formula & symmetry & case & measured & method & remark & work function φ [eV] \\
\hline
Sn5Sb & Cm & (010) surface, 12.1 Å thick layer & - & DFT (PBE) & - & 4.13 \\
WGeSi & - & (100) film, about 8 Å thick, with Pt for the outermost Ge & - & DFT-LDA & - & 5.14 \\
HfPt3S3Te3Se2 & - & 2D sheet & - & WC & doubtful & 4.73 \\
hcp cobalt & P6_3/mmc & (0001) surface, 17.8 Å thick layer & work function 5.1 eV (hcp, (0001) face, 300 K, photoemission) & PBE+D2 & - & 5.02 \\